DFT results

We ran r²SCANh on CaZrN2 (P4/nmm) and found that its onset of the high-absorption region (α ≥ 10/μm) is 3.880 eV, its 589 nm reflectivity is 19.43 %, its 589 nm refractive index is 2.576, its extinction coefficient κ (λ = 589 nm) is 0.000, its 193 nm refractive index is 2.303 and its extinction coefficient κ (λ = 193 nm) is 1.399. We ran hybrid DFT (HSE06) on SnGeIn2O5 (P3m1) and found that its onset of the high-absorption region (α ≥ 10/μm) is 1.621 eV, its 589 nm reflectivity is 25.02 %, its 589 nm refractive index is 2.768, its extinction coefficient κ (λ = 589 nm) is 0.753, its 193 nm refractive index is 1.964 and its extinction coefficient κ (λ = 193 nm) is 1.600. We ran LAK on B4BiAsSb2 (Amm2) and found that its onset of the high-absorption region (α ≥ 10/μm) is 2.936 eV, its 589 nm reflectivity is 31.49 %, its 589 nm refractive index is 3.557, its extinction coefficient κ (λ = 589 nm) is 0.059, its 193 nm refractive index is 2.184 and its extinction coefficient κ (λ = 193 nm) is 3.089. When CuSrSeF (P4/nmm) (+1.5% (001) biaxial strain, out-of-plane dimension fixed) is calculated with MS2, the onset of the high-absorption region (α ≥ 10/μm) is 2.743 eV, the 589 nm reflectivity is 21.80 %, the 589 nm refractive index is 2.737, the extinction coefficient κ (λ = 589 nm) is 0.188, the 193 nm refractive index is 2.252 and the extinction coefficient κ (λ = 193 nm) is 2.009. We ran evGW0@PBEsol on Pb3MgS4 (Cmmm) and found that its onset of the high-absorption region (α ≥ 10/μm) is 2.317 eV, its 589 nm reflectivity is 35.45 %, its 589 nm refractive index is 3.923, its extinction coefficient κ (λ = 589 nm) is 0.274, its 193 nm refractive index is 1.006 and its extinction coefficient κ (λ = 193 nm) is 1.841. When BiMoN3 (Ama2) is calculated with evGW0@r²SCAN, the onset of the high-absorption region (α ≥ 10/μm) is 1.966 eV, the 589 nm reflectivity is 38.47 %, the 589 nm refractive index is 4.043, the extinction coefficient κ (λ = 589 nm) is 0.922, the 193 nm refractive index is 2.128 and the extinction coefficient κ (λ = 193 nm) is 1.910. We ran evGW@r²SCAN on SnCa2GeO6 (I4/m) and found that its onset of the high-absorption region (α ≥ 10/μm) is 6.024 eV, its 589 nm reflectivity is 8.724 %, its 589 nm refractive index is 1.838, its extinction coefficient κ (λ = 589 nm) is 0.000, its 193 nm refractive index is 2.131 and its extinction coefficient κ (λ = 193 nm) is 0.217. We ran rev-vdW-DF2 on SeOCl2 (P21/m) (at 1 GPa) and found that its onset of the high-absorption region (α ≥ 10/μm) is 2.962 eV, its 589 nm reflectivity is 20.49 %, its 589 nm refractive index is 2.654, its extinction coefficient κ (λ = 589 nm) is 0.000, its 193 nm refractive index is 1.629 and its extinction coefficient κ (λ = 193 nm) is 0.413. We ran DFT (r2SCAN) on silver rhenium chloride (Ag2ReCl6) (Fm-3m) and found that its onset of the high-absorption region (α ≥ 10/μm) is 2.853 eV, its 589 nm reflectivity is 17.38 %, its 589 nm refractive index is 2.429, its extinction coefficient κ (λ = 589 nm) is 0.038, its 193 nm refractive index is 2.080 and its extinction coefficient κ (λ = 193 nm) is 1.023. We ran GAM on InAgOS (P21/c) (at the lattice parameters of AgGaOS) and found that its onset of the high-absorption region (α ≥ 10/μm) is 2.974 eV, its 589 nm reflectivity is 19.21 %, its 589 nm refractive index is 2.526, its extinction coefficient κ (λ = 589 nm) is 0.271, its 193 nm refractive index is 1.877 and its extinction coefficient κ (λ = 193 nm) is 1.331. We ran LAK on AlAsSiS (P3m1) and found that its onset of the high-absorption region (α ≥ 10/μm) is 3.207 eV, its 589 nm reflectivity is 23.53 %, its 589 nm refractive index is 2.884, its extinction coefficient κ (λ = 589 nm) is 0.000, its 193 nm refractive index is 2.421 and its extinction coefficient κ (λ = 193 nm) is 1.823. We ran DFT (r2SCAN) on RbIF6 (R-3m) and found that its onset of the high-absorption region (α ≥ 10/μm) is 4.226 eV, its 589 nm reflectivity is 6.722 %, its 589 nm refractive index is 1.700, its extinction coefficient κ (λ = 589 nm) is 0.000, its 193 nm refractive index is 1.597 and its extinction coefficient κ (λ = 193 nm) is 0.000. When InAl3P4S12Se4 (P1) (at the lattice parameters of Al3GaP4S12Se4) is calculated with hybrid DFT (HSE06), the onset of the high-absorption region (α ≥ 10/μm) is 4.040 eV, the 589 nm reflectivity is 17.20 %, the 589 nm refractive index is 2.417, the extinction coefficient κ (λ = 589 nm) is 0.000, the 193 nm refractive index is 2.376 and the extinction coefficient κ (λ = 193 nm) is 1.650. When TiSeS4 (P2/m) (-1.2% biaxial strain in the (100) plane) is calculated with TASK, the onset of the high-absorption region (α ≥ 10/μm) is 1.318 eV, the 589 nm reflectivity is 42.22 %, the 589 nm refractive index is 2.581, the extinction coefficient κ (λ = 589 nm) is 2.246, the 193 nm refractive index is 1.098 and the extinction coefficient κ (λ = 193 nm) is 2.340. When tin cadmium sulfide (SnCd3S4) (Pm) is calculated with hybrid DFT (HSE06), the onset of the high-absorption region (α ≥ 10/μm) is 2.815 eV, the 589 nm reflectivity is 21.58 %, the 589 nm refractive index is 2.735, the extinction coefficient κ (λ = 589 nm) is 0.009, the 193 nm refractive index is 2.254 and the extinction coefficient κ (λ = 193 nm) is 1.578. When tetragonal BiOBr (P4/nmm) (biaxially strained by -1.5% in the (001) plane) is calculated with rev-vdW-DF2, the onset of the high-absorption region (α ≥ 10/μm) is 3.319 eV, the 589 nm reflectivity is 23.89 %, the 589 nm refractive index is 2.913, the extinction coefficient κ (λ = 589 nm) is 0.000, the 193 nm refractive index is 1.412 and the extinction coefficient κ (λ = 193 nm) is 2.216. As measured, BiOBr (layered BiOBr, P4/nmm) has a refractive index of 2.2 (nanostructure, at 1550 nm, in the basal plane, spectral ellipsometry). When TiZr2S5Se (Cm) (-2.25% biaxial strain in the (001) plane, other dimensions held) is calculated with HSE06+D3(BJ), the onset of the high-absorption region (α ≥ 10/μm) is 1.863 eV, the 589 nm reflectivity is 40.04 %, the 589 nm refractive index is 4.173, the extinction coefficient κ (λ = 589 nm) is 1.037, the 193 nm refractive index is 2.332 and the extinction coefficient κ (λ = 193 nm) is 1.812. When Ge2Sn2STe3 (P4mm) is calculated with v2-sregTM, the onset of the high-absorption region (α ≥ 10/μm) is 0.799 eV, the 589 nm reflectivity is 64.89 %, the 589 nm refractive index is 3.825, the 193 nm refractive index is 1.107 and the extinction coefficient κ (λ = 193 nm) is 2.020. When cadmium mercury sulfide (Cd3HgS4) (Amm2) (biaxially strained by -1.5% in the (010) plane) is calculated with DFT (PBEsol), the onset of the high-absorption region (α ≥ 10/μm) is 2.348 eV, the 589 nm reflectivity is 22.32 %, the 589 nm refractive index is 2.737, the extinction coefficient κ (λ = 589 nm) is 0.358, the 193 nm refractive index is 2.341 and the extinction coefficient κ (λ = 193 nm) is 1.547. We ran r²SCANh on YScGa2N4 (I-4m2) and found that its onset of the high-absorption region (α ≥ 10/μm) is 3.703 eV, its 589 nm reflectivity is 23.38 %, its 589 nm refractive index is 2.872, its extinction coefficient κ (λ = 589 nm) is 0.000, its 193 nm refractive index is 3.045 and its extinction coefficient κ (λ = 193 nm) is 1.749. When magnesium lanthanum zirconium oxide (MgLa2ZrO6) (R-3) (biaxially strained by +1% in the (0001) plane) is calculated with hybrid DFT (HSE06), the onset of the high-absorption region (α ≥ 10/μm) is 6.567 eV, the 589 nm reflectivity is 11.43 %, the 589 nm refractive index is 2.021, the extinction coefficient κ (λ = 589 nm) is 0.000, the 193 nm refractive index is 2.766 and the extinction coefficient κ (λ = 193 nm) is 0.069. We ran DFT (PBEsol) on TiCaAs2O8 (P-3) and found that its onset of the high-absorption region (α ≥ 10/μm) is 3.277 eV, its 589 nm reflectivity is 14.63 %, its 589 nm refractive index is 2.239, its extinction coefficient κ (λ = 589 nm) is 0.001, its 193 nm refractive index is 1.757 and its extinction coefficient κ (λ = 193 nm) is 0.739. When LaScAl2O6 (P-3m1) (+1.5% uniaxial strain along [11-20]) is calculated with DFT (PBEsol), the onset of the high-absorption region (α ≥ 10/μm) is 4.247 eV, the 589 nm reflectivity is 13.31 %, the 589 nm refractive index is 2.149, the extinction coefficient κ (λ = 589 nm) is 0.000, the 193 nm refractive index is 2.429 and the extinction coefficient κ (λ = 193 nm) is 1.052. When molybdenum selenide (MoSe2) (P-6m2) (at 2 GPa) is calculated with r²SCAN+rVV10, the onset of the high-absorption region (α ≥ 10/μm) is 1.785 eV, the 589 nm reflectivity is 43.72 %, the 589 nm refractive index is 4.752, the extinction coefficient κ (λ = 589 nm) is 0.830, the 193 nm refractive index is 1.445 and the extinction coefficient κ (λ = 193 nm) is 2.325. As measured, MoSe2 (2H, P63/mmc) at ambient pressure has a refractive index of 4.83 (at 750 nm, Kramers-Kronig reflectivity). We ran rev-vdW-DF2 on SiNH6F (R3m) (at 0.5 GPa) and found that its onset of the high-absorption region (α ≥ 10/μm) is 6.439 eV, its 589 nm reflectivity is 5.600 %, its 589 nm refractive index is 1.620, its extinction coefficient κ (λ = 589 nm) is 0.000, its 193 nm refractive index is 2.120 and its extinction coefficient κ (λ = 193 nm) is 0.144. We ran DFT (r2SCAN) on hexagonal LiO (uniaxial [1-100] strain of -1.5%) and found that its onset of the high-absorption region (α ≥ 10/μm) is 4.879 eV, its 589 nm reflectivity is 7.915 %, its 589 nm refractive index is 1.783, its extinction coefficient κ (λ = 589 nm) is 0.000, its 193 nm refractive index is 1.516 and its extinction coefficient κ (λ = 193 nm) is 0.179. We ran B1WC on SiC (P3m1) (uniaxial [1-100] strain of +2%) and found that its onset of the high-absorption region (α ≥ 10/μm) is 5.626 eV, its 589 nm reflectivity is 19.16 %, its 589 nm refractive index is 2.557, its extinction coefficient κ (λ = 589 nm) is 0.000, its 193 nm refractive index is 3.832 and its extinction coefficient κ (λ = 193 nm) is 0.645. Experimentally, unstrained SiC (moissanite) has a refractive index of 2.65 (single crystal, synthetic gemstone). When tin aluminum fluoride (SnAlF5) (Immm) is calculated with DFT (PBEsol), the onset of the high-absorption region (α ≥ 10/μm) is 4.176 eV, the 589 nm reflectivity is 7.055 %, the 589 nm refractive index is 1.723, the extinction coefficient κ (λ = 589 nm) is 0.000, the 193 nm refractive index is 1.037 and the extinction coefficient κ (λ = 193 nm) is 0.991. When Cs3H2F (P-3m1) is calculated with DFT-LDA, the onset of the high-absorption region (α ≥ 10/μm) is 2.890 eV, the 589 nm reflectivity is 9.713 %, the 589 nm refractive index is 1.905, the extinction coefficient κ (λ = 589 nm) is 0.000, the 193 nm refractive index is 1.423 and the extinction coefficient κ (λ = 193 nm) is 0.660. When Pb3Cd5S7Te (Cm) is calculated with GW (G0W0@r²SCAN), the onset of the high-absorption region (α ≥ 10/μm) is 3.178 eV, the 589 nm reflectivity is 21.05 %, the 589 nm refractive index is 2.695, the extinction coefficient κ (λ = 589 nm) is 0.000, the 193 nm refractive index is 1.952 and the extinction coefficient κ (λ = 193 nm) is 1.958. When zirconium platinum sulfide (Zr2PtS6) (P-31m) is calculated with mBJ, the onset of the high-absorption region (α ≥ 10/μm) is 2.014 eV, the 589 nm reflectivity is 40.40 %, the 589 nm refractive index is 4.285, the extinction coefficient κ (λ = 589 nm) is 0.908, the 193 nm refractive index is 1.798 and the extinction coefficient κ (λ = 193 nm) is 1.696. We ran mTASK on pyrochlore Pt2Lu2O7 (biaxially strained by -3.6% in the (111) plane) and found that its onset of the high-absorption region (α ≥ 10/μm) is 3.478 eV, its 589 nm reflectivity is 19.64 %, its 589 nm refractive index is 2.592, its extinction coefficient κ (λ = 589 nm) is 0.000, its 193 nm refractive index is 1.852 and its extinction coefficient κ (λ = 193 nm) is 1.267.